When brucite Mg(OH)2 is calculated with the RPA on the volume (on r²SCAN's orbitals), the V_RPA is 8.08 Å³ per atom. Experimentally, Mg(OH)2 (P-3m1) has a volume of 8.20 Å³/atom (diffraction).